uvarovite (Ca3Cr2Si3O12): theory against experiment

Transverse speed of sound
- calculated, r²SCAN+U: 4.99 km/s
- measured: 4.89 km/s (single crystal, isotropic average of Brillouin elastic constants)

Shear modulus
- calculated, r²SCANh: 98.7 GPa
- calculated, r²SCAN+U: 95.5 GPa
- calculated, DFT (LDA): 93.8 GPa
- calculated, PBE0: 96.4 GPa
- calculated, DFT-PBEsol: 88.5 GPa
- calculated, optB86b-vdW: 88.7 GPa
- calculated, RPBE: 80.4 GPa
- calculated, r²SCAN0: 103 GPa
- calculated, BEEF-vdW: 85.1 GPa
- calculated, DFT-HSE06: 96.1 GPa
- calculated, DFT-r2SCAN: 95.8 GPa
- calculated, HSE06+D3: 99.8 GPa
- calculated, revTPSS: 88.1 GPa
- calculated, DFT-PBE: 84.8 GPa
- measured: 92 GPa (uvarovite garnet)

C12
- calculated, r²SCAN0: 90.8 GPa
- calculated, DFT (LDA): 96.7 GPa
- calculated, DFT-PBE: 77.7 GPa
- calculated, DFT-r2SCAN: 87 GPa
- calculated, SCAN: 88.4 GPa
- calculated, HSEsol: 91.1 GPa
- calculated, revTPSS: 83.4 GPa
- calculated, DFT-PBEsol: 86.2 GPa
- calculated, PBE0: 85.3 GPa
- calculated, revPBE: 71.1 GPa
- calculated, MS2: 86.1 GPa
- calculated, B3LYP: 80.7 GPa
- calculated, optB88-vdW: 83.8 GPa
- calculated, vdW-DF3-opt2: 85.2 GPa
- measured: 91 GPa (uvarovite, garnet, single crystal, 298 K)